DFT results

crystal	symmetry	system	method	remark	result	measured
Ca3SnO	Pm-3m	on the lattice of Sr3SnO	DFT-r2SCAN	-	shear modulus (Hill average) 30.52 GPa; Young's modulus (Hill average) 63.72 GPa; elastic constant C11 52.80 GPa; elastic constant C12 8.54 GPa; elastic constant C44 37.85 GPa	-
In2NAs	P3m1	on the lattice of In2NP	DFT (LDA)	-	density of states within about 0.2 eV of the Fermi level 0.164 states/eV per atom; mean Fermi velocity 4.052 10⁵ m/s	-
LiZnB2	P-6m2	-	DFT-PBE	-	energy of formation 0.12 eV/atom	-
Mn3GaN	Pm-3m	-	DFT-r2SCAN	doubtful	volume 12.9 Å³/atom	volume 11.85 Å³/atom (diffraction)
ordered HgSe0.5S0.5	P-4m2	-1.2% biaxial strain in the (100) plane	DFT (LDA)	without LO-TO splitting	top optical phonon 243 cm-1	-
TiVSe2Te2	-	freestanding sheet, -1% biaxial strain in its plane	DFT (LDA)	doubtful	work function 4.74 eV	-
ZrSiO4	F-43m	-0.5% biaxial strain in the (110) plane	rigid-ion Morse (force field)	without LO-TO splitting	top optical phonon 1080 cm-1	unstrained ZrSiO4 (zircon, tetragonal, I41/amd): highest zone-centre phonon 1008 cm⁻¹ (Raman spectroscopy)
Pb2ZrSnS6	Cm	-	DFT-PBEsol	-	volume 26.6 Å³/atom	-
Ge2Bi3SbTe8	-	sheet, +3% biaxial strain in its plane	DFT-r2SCAN	doubtful	electron affinity 4.54 eV	-
sphalerite ZnTe	-	-	PET-OMat-S (machine-learned potential)	without LO-TO splitting	top optical phonon 166 cm-1	highest zone-centre phonon 177 cm⁻¹ (zinc blende, single crystal, 300 K, off-resonance Raman)
ordered Ga0.75Al0.25	I4/mmm	at 16 GPa	DFT-PBE	-	change in volume -16.80 %	-
wurtzite InN	P6_3mc	-	DFT (LDA)	-	lattice constant a 3.498 Å; lattice constant c 5.654 Å; density 7.139 g/cm³; mean distance to the nearest neighbour 2.133 Å; shortest distance from N to its first shell of neighbours 2.133 Å; longest distance from N to its first shell of neighbours 2.141 Å	a = 3.533, c = 5.692 Å, density 6.81 g/cm³ (298 K)